{"formula": "tetragonal Bi2NiO6", "sg": "P42/mnm, tetragonal", "xc": "HSE06", "calculated energy band gap [eV]": 0.78}
{"formula": "MgZrN2", "sg": "P3m1", "case": "temperature: 300", "xc": "Boltzmann equation in r²SCAN", "orientationally averaged κ_lat at 300 K from r2SCAN [W/(m·K)]": 21.68, "κ_lat along the lowest-conductivity axis (T = 300 K, BTE, r²SCAN) [W/(m·K)]": 17.72, "lattice thermal conductivity anisotropy ratio κ_max/κ_min at 300 K (BTE, r2SCAN)": 1.34, "average phonon broadening relative to mode frequency at 300 K from the BTE with the r2SCAN functional [%]": 1.40, "coherence fraction κ_C/(κ_P + κ_C) at 300 K from r2SCAN BTE calculations [%]": 0.89}
{"formula": "orthorhombic CsLi2BS3", "sg": "Pnma, orthorhombic", "xc": "HSE06+D3", "remark": "with a line 67% as strong at 64 cm⁻¹", "wavenumber of the most intense Raman band calculated with HSE06 [cm-1]": 57}
{"formula": "orthorhombic Ba3Cu2O5", "sg": "Immm, orthorhombic", "xc": "Boltzmann equation in r²SCAN+U", "relative contribution of phonon coherences to the lattice thermal conductivity at 300 K (BTE, r2SCAN+U) [%]": 6.47, "r2SCAN+U BTE mode-averaged phonon linewidth normalized by frequency at 300 K [%]": 3.41}
{"formula": "rhombohedral Zn4TeS3", "sg": "R3m, rhombohedral", "xc": "a calculation of effective masses (r²SCAN on HSE06's structure, without spin-orbit coupling)", "remark": "or more", "maximum eigenvalue of the hole effective-mass tensor [m_e]": 50}
{"formula": "Na2GeS3", "sg": "P21/c", "xc": "HSE06, with r²SCAN's spin-orbit correction", "calculated energy gap of the photodiode's absorbing layer [eV]": 3.68}
{"formula": "hexagonal HoNiCu4", "sg": "P-6m2, hexagonal", "case": "wavelength: 555, thickness: 200", "xc": "PBEsol, from the optical spectrum", "plasma frequency ω_p of the free electrons [eV]": 4.68}
{"formula": "monoclinic Ba2SiTe4", "sg": "P21/m, monoclinic", "xc": "r²SCAN's bands fitted to HSE06's (with spin-orbit coupling)", "E_g of the adopted band structure in HSE06 with spin-orbit interaction [eV]": 1.60}
{"formula": "monoclinic palladium diselenide", "expt.": "PdSe2 (Pbca): thermal conductivity 9.4 W/(m K) (nanostructure, 9.6 nm, in the basal plane, 295 K, suspended thermal bridge), thermal conductivity 25.35 W/(m K) (nanostructure, 7.2 nm, in the basal plane, 295 K, micro-Raman thermometry)", "xc": "r2SCAN", "κ_ph,a (300 K, r2SCAN BTE) [W/(m·K)]": 8.52, "component of the lattice thermal conductivity tensor along b at 300 K (DFT-r2SCAN, BTE) [W/(m·K)]": 4.92, "lattice thermal conductivity κ_L in the c direction at 300 K from the phonon BTE with the r2SCAN functional [W/(m·K)]": 10.97, "cutoff MFP giving half of the total lattice thermal conductivity at 300 K by the BTE with the r2SCAN meta-GGA [nm]": 47.8, "direction-averaged phonon thermal conductivity of the isotopically pure crystal at 300 K from the Boltzmann transport equation with r2SCAN [W/(m·K)]": 8.61, "τ_4ph⁻¹/τ_tot⁻¹ for heat-carrying modes (r2SCAN-BTE, T = 300 K) [%]": 8.0}
{"formula": "tetragonal Nb5Cu4Si4", "sg": "I4/m, tetragonal", "xc": "r2SCAN", "line resistivity at 8 nm linewidth and 300 K (square cross-section, r2SCAN with any spin-orbit coupling correction) [uOhm cm]": 57.2, "τ_Drude (300 K, r2SCAN, SOC-corrected where applicable) [fs]": 21.6, "phonon-limited resistivity at 77 K from the Ziman formula (r2SCAN, including any spin-orbit correction) [uOhm cm]": 3.99, "Drude plasma frequency from r2SCAN, SOC-corrected where applicable [eV]": 2.52, "r2SCAN phonon-limited temperature coefficient of resistivity α at 300 K with any correction for spin-orbit coupling [% per K]": 0.391, "maximum-to-minimum directional resistivity ratio": 1.44}
{"formula": "CuZn3InS5", "sg": "C2221", "xc": "r2SCAN", "electronic contribution to the dielectric constant from r2SCAN": 6.28}
{"formula": "GeSe", "sg": "Cmcm", "expt.": "GeSe (Pnma): thermal conductivity 1.8 W/(m K) (polycrystal, 300 K)", "xc": "Boltzmann equation in r²SCAN+D4", "remark": "without scattering by electrons", "average lattice thermal conductivity at 300 K (r2SCAN+rVV10) [W/(m·K)]": 5.5, "κ_lat along the lowest-conductivity axis (T = 300 K, BTE, r²SCAN) [W/(m·K)]": 0.79, "lattice thermal conductivity anisotropy ratio κ_max/κ_min at 300 K (BTE, r2SCAN)": 11.56}
{"formula": "orthorhombic V2NiGa", "sg": "Immm, orthorhombic", "xc": "r2SCAN", "maximum local moment m_max [μ_B]": 1.15, "saturation magnetic polarisation J_s [T]": 0.00, "magnitude of the spin polarization at the Fermi level [%]": 0.00, "min(E_non-FM) − E_FM [meV per magnetic atom]": -40}
{"formula": "orthorhombic BaCaDy4O8", "sg": "Pmc21, orthorhombic", "xc": "PBE0", "volume [Å³/atom]": 14.8}
{"formula": "monoclinic Rb4V2O7", "sg": "C2/m, monoclinic", "case": "gap: own, wavelength: 589, thickness: 300", "xc": "r²SCAN+U with independent particles and r²SCAN+U's gap, where absorption reaches 1 per μm", "remark": "by direct transitions alone, 0.04 eV above the indirect gap", "optical absorption edge taken at α = 1 μm⁻¹ [eV]": 3.98}
{"formula": "monoclinic InRuO4", "sg": "P2/c, monoclinic", "xc": "r2SCAN", "formation energy per atom [eV atom⁻¹]": -1.37}
{"formula": "cubic HfW", "sg": "Pm-3m, cubic", "case": "(211) surface", "xc": "r2SCAN", "surface energy σ [J/m²]": 2.44}
{"formula": "La2ZnPdO6", "sg": "P21/c", "case": "(11-3) surface", "xc": "r2SCAN", "surface energy σ [J/m²]": 1.34}
{"formula": "monoclinic thallium arsenic selenide (Tl3AsSe3)", "sg": "Cm, monoclinic", "xc": "r²SCAN+rVV10", "formation energy per atom [eV atom⁻¹]": -0.11}
{"formula": "double perovskite Sr2NiUO6", "xc": "Boltzmann equation in r²SCAN+U", "relative contribution of phonon coherences to the lattice thermal conductivity at 300 K (BTE, r2SCAN+U) [%]": 13.26, "r2SCAN+U BTE mode-averaged phonon linewidth normalized by frequency at 300 K [%]": 3.16}
{"formula": "Al2SiTe", "sg": "I-42d", "case": "temperature: 300", "xc": "Boltzmann equation in PBEsol", "directionally averaged lattice thermal conductivity κ_l at 300 K from the phonon BTE with PBEsol force constants [W/(m·K)]": 13.48, "lowest directional κ_L at 300 K from the PBEsol phonon Boltzmann transport equation [W/(m·K)]": 12.07, "ratio of κ_ph in the most conductive direction to that in the least conductive (300 K, Boltzmann equation, PBEsol)": 1.18, "PBEsol-BTE average phonon linewidth normalized by frequency at 300 K [%]": 0.86, "relative contribution of phonon coherences to the lattice thermal conductivity at 300 K (BTE, PBEsol) [%]": 0.82}
{"formula": "orthorhombic La2NiSi", "sg": "Pmc21, orthorhombic", "xc": "r²SCAN+rVV10", "crystallographic density D_x [g/cm3]": 6.35, "E_hull (compound itself excluded from the hull) [meV per atom]": 37, "E_coh [eV atom⁻¹]": 5.11, "DOS at the Fermi level [per eV per atom]": 0.55}
{"formula": "tetragonal CaGa2SnAs4", "sg": "I-42m, tetragonal", "case": "(110) surface", "xc": "r²SCAN+rVV10", "surface energy σ [J/m²]": 0.62}
{"formula": "orthorhombic La2AlSi3", "sg": "Imm2, orthorhombic", "xc": "r2SCAN", "calculated energy band gap [eV]": 0.00}